Formula & Symmetry & Case & Functional & Remark & Result & measured \\
\hline
TaCrSiC3 & P3m1 & - & PET-OMat-S (machine-learned potential) & - & volume per atom 12 Å3/atom & - \\
AuZn3 & Pm-3m & - & HISS & without LO-TO splitting & highest-frequency Γ mode without LO–TO splitting 178 1/cm & - \\
TiSe & P6_3/mmc & +1% uniaxial deformation along [0001] & LDA (VWN) & - & average DOS within approximately ±0.2 eV of the Fermi level 0.545 states/eV per atom; average band velocity magnitude at E_F 2.477 10⁵ m/s & - \\
CsNaOsO4 & I-4 & fixed RbNaOsO4 cell & r²SCAN & - & lowest optical phonon frequency at Γ (imaginary shown as negative) 77.22 1/cm & - \\
Lu2SSeH2 & P-3m1 & - & WC & - & conduction-band effective mass 0.27 m0 & - \\
Pb2Sn2S3Se & R3m & - & r²SCAN & - & enthalpy of formation -0.5 eV atom⁻¹ & - \\
Rb5K3S4 & Pm & - & r²SCAN & - & low-frequency dielectric constant 8 & - \\
ZnGa2STe2Se & P1 & - & AK13 & - & calculated bandgap energy 1.8 eV & - \\
YPt6Sb & P4/mmm & - & r²SCAN & - & enthalpy of formation -0.6 eV atom⁻¹ & - \\
lonsdaleite (C) & P6_3/mmc & - & r²SCAN & - & bulk modulus 451 GPa & C (diamond, Fd-3m): bulk modulus 444 GPa (298 K, isothermal, Reuss, from equation of state) \\
BaAuGa3 & I4mm & - & HSE06 & - & average DOS within approximately ±0.2 eV of the Fermi level 0.354 states/eV per atom; polycrystalline shear modulus in the Voigt-Reuss-Hill approximation 28.75 GPa; VRH Young's modulus 74.18 GPa; c11 98.80 GPa; c12 22.96 GPa; c13 50.89 GPa & - \\
Ga3NP2 & C222 & fixed Al3NP2 cell & r²SCAN & - & average nearest-neighbour interatomic distance 2.116 Å; average distance from the Ga site to its first coordination shell 2.023 Å & - \\
TaW2 & Cmme & - & HSE06 & - & calculated bandgap energy 0.0 eV & - \\
Pb2O3 & P2_1/c & pressure: 8 GPa & r²SCAN & - & longest Pb–neighbour distance in the first coordination sphere 2.859 Å; ΔV/V -7.550 % & - \\
V5Ni & Cmmm & - & r²SCAN & - & longest Ni–neighbour distance in the first coordination sphere 2.998 Å & - \\
Na3Tl2InO6 & C2/m & - & PBEsol & - & calculated bandgap energy 1.0 eV & - \\
TiCr3Al2 & P4/mmm & - & PBEsol+DMFT & - & highest long-lived on-site d-electron moment in the paramagnetic (PM) phase 2.844 μB; largest instantaneous d-electron local moment 3.240 μB & - \\
LiCaAs & P-6m2 & - & PET-OMat-S (machine-learned potential) & without LO-TO splitting & highest-frequency Γ mode without LO–TO splitting 438 1/cm & - \\
Pb4SnSSe4 & R3m & - & HSE06 & - & volume per atom 28 Å3/atom & - \\
Hf3PtSe6Te2 & P2/m & - & r2SCAN+D3(BJ) & - & Pt-site bond length averaged over the 6 nearest neighbours 2.656 Å & - \\
NaBiSTe & R3m & - & r²SCAN & - & calculated bandgap energy 1.8 eV & - \\
GaAl3N4 & R3m & - & PBEsol & - & volume per atom 11 Å3/atom & - \\
PbGeSi8 & R3m & - & r²SCAN & without LO-TO splitting & highest-frequency Γ mode without LO–TO splitting 492 1/cm & - \\
RbIO3 & R3m & - & DD-RSH-CAM & - & calculated bandgap energy 5.7 eV & band gap 4.0 eV (powder) \\